Simulation summary

formula; symmetry; system; functional; remark; result; measured
WNb2C3; Amm2, no. 38; at the lattice parameters of WMo2C3; DFT-r2SCAN; -; "electron-phonon coupling constant λ 0.875; electronic MFP λe (T = 300 K) 3.055 nm"; -
VCl2; C2/m, no. 12; -; r²SCAN+D3(BJ); -; net magnetization 0.00 Bohr magnetons per atom; -
CrPt4Pd; Pmmm; -; DFT-HSE06; -; computed VBM–CBM gap 0.00 eV; -
La2AsSe; P4/mmm; -; optPBE-vdW; -; "average DOS within approximately ±0.2 eV of the Fermi level 0.441 states/eV per atom; mean magnitude of the group velocity on the Fermi surface 5.914 10⁵ m/s; polarization-averaged intraband plasma energy 3.829 eV; in-plane Drude plasma frequency 3.809 eV; ħω_p,c 3.869 eV; ⟨ρλ⟩ (orientational average) 21.14 10⁻¹⁶ Ω m²"; -
NaCuAsO4; I-4; -; DFT-PBEsol; -; net magnetization 0.14 Bohr magnetons per atom; -
LaIrGe; P6_3/mmc, no. 194; -; DFT-PBEsol; without LO-TO splitting; highest Γ-point phonon frequency 237 cm^-1; -
TiNi2As2; P-3m1, no. 164; -; PET-OMat-S (machine-learned potential); -; "C44 35.30 GPa; polycrystalline Poisson's ratio ν (Hill average) 0.362; longitudinal acoustic velocity (polycrystalline average) 5.214 km s⁻¹; S-wave velocity of the polycrystalline material 2.426 km s⁻¹; θD^el 328.2 K"; -
Ga2Se2Te; I4_1md, no. 109; ε_biax = +3% in the (100) plane; DFT-r2SCAN; -; computed lowest direct bandgap 1.901 eV; -
In3AlP3As; R3m; on the lattice of In3AlP3Sb; DFT-HSE06; -; computed VBM–CBM gap 1.30 eV; -
CaInICl2; Cmc2_1, no. 36; -; DFT-PBEsol; -; low-frequency dielectric constant 14.6; -
LaRu2SiP; I4mm, no. 107; -; DFT-HSE06; -; average DOS within approximately ±0.2 eV of the Fermi level 0.337 states/eV per atom; -
BaAu2Ga2; I4/mmm, no. 139; [001] axis strained uniaxially by +1.5%; DFT-r2SCAN; -; average volume per atom 23.3 A^3/atom; -
Sn4S2SeTe; Cm; -; PET-OMAD-S (machine-learned potential); -; lowest zone-centre optic mode frequency (negative when imaginary) 13.41 cm^-1; -
FeSi-type RuSi; -; -; PET-MAD-S 1.6 (machine-learned potential); -; lowest zone-centre optic mode frequency (negative when imaginary) 134.8 cm^-1; -
Al2BPAs2; P3m1, no. 156; at 12 GPa; DFT-r2SCAN; -; average volume per atom 17.1 A^3/atom; -
WAlO4; Cmmm; -1% biaxial strain in the (001) plane; DFT (LDA); -; "average DOS within approximately ±0.2 eV of the Fermi level 0.219 states/eV per atom; energy relative to the unstrained structure 3.562 meV/atom; average in-plane normal stress (+ tensile, − compressive) -5.537 GPa"; -
TeO2; Fdd2; at 10 GPa; Hartree-Fock; -; computed VBM–CBM gap 11.66 eV; TeO2 (P41212) at ambient pressure: band gap 3.58 eV (powder, 295 K, diffuse reflectance)
Be3Zn3S2Se4; Cm; -; SevenNet-l3i5 (machine-learned potential); -; "Hill-averaged shear modulus GH 32.36 GPa; Hill-averaged Young's modulus 84.22 GPa; polycrystalline Poisson's ratio ν (Hill average) 0.301; longitudinal acoustic velocity (polycrystalline average) 5.136 km s⁻¹; S-wave velocity of the polycrystalline material 2.740 km s⁻¹; θD^el 339.4 K"; -
Ag2ScF5; Immm, no. 71; at 6 GPa; N12; -; "ε∞ (isotropic average) 2.964; direction-averaged n(0) 1.722"; -
GaB4As3PSb; P1; -; DFT (LDA); doubtful: it includes the strain energy of another functional's geometry; formation energy referenced to the I-4 phases of GaB4P4Sb and GaB4As4Sb 1.435 meV/atom; -
Sn3S2Se; Immm, no. 71; -; DFT-r2SCAN; -; average volume per atom 25.5 A^3/atom; -
BaCaCu; I4mm, no. 107; -; DFT-r2SCAN; -; "phonon-induced electrical resistivity parallel to the basal plane at 300 K 41.07 μΩ-cm; phonon-limited resistivity along the c axis at 300 K 41.08 μΩ-cm; electron-phonon coupling constant λ 0.459; electronic MFP λe (T = 300 K) 5.022 nm"; -
Ba2AgO4; I4/mmm, no. 139; -; DFT-HSE06; without LO-TO splitting; highest Γ-point phonon frequency 539 cm^-1; -
CoPt; P4/nmm, no. 129; -; DFT-r2SCAN; -; "average DOS within approximately ±0.2 eV of the Fermi level 0.818 states/eV per atom; mean magnitude of the group velocity on the Fermi surface 4.432 10⁵ m/s; degree of spin polarisation around EF -62.43 %; C11 402.6 GPa; C12 90.17 GPa; C13 251.6 GPa"; -
Ba2AsI; R-3m; -; SG4; -; average volume per atom 40.2 A^3/atom; -
Al4HfZrN4; P2/m; -; PET-OMat-S (machine-learned potential); doubtful: it includes the strain energy of another functional's geometry; formation energy referenced to the R-3m phases of Al2ZrN2 and Al2HfN2 -1.055 meV/atom; -
BaO2; Immm, no. 71; -; DFT-HSE06; -; computed VBM–CBM gap 4.00 eV; -
Sc2NbGaC; P4/mmm, no. 123; -; HISS; -; "C33 382.9 GPa; C44 94.58 GPa; polycrystalline Poisson's ratio ν (Hill average) 0.203; longitudinal acoustic velocity (polycrystalline average) 7.329 km s⁻¹; S-wave velocity of the polycrystalline material 4.475 km s⁻¹; θD^el 576.9 K"; -
Be5Co; F-43m; -; TPSS; -; formation energy from the elements -0.18 eV/atom; -
CuGaCl4; I-4; -; MACE-MPA-0 (machine-learned potential); doubtful: it relaxed to a cell whose proportions differ from the given one's by over 8%; "C44 6.15 GPa; polycrystalline Poisson's ratio ν (Hill average) 0.219; longitudinal acoustic velocity (polycrystalline average) 2.237 km s⁻¹; S-wave velocity of the polycrystalline material 1.341 km s⁻¹; θD^el 143.4 K"; -
GeBi2Te4; R-3m, no. 166; [0001] axis strained uniaxially by -1%; r²SCAN+rVV10; -; mean lateral strain ε_lat 0.214 %; -
TiSn2S5Se; P3m1; -; DFT (LDA); -; average volume per atom 21.0 A^3/atom; -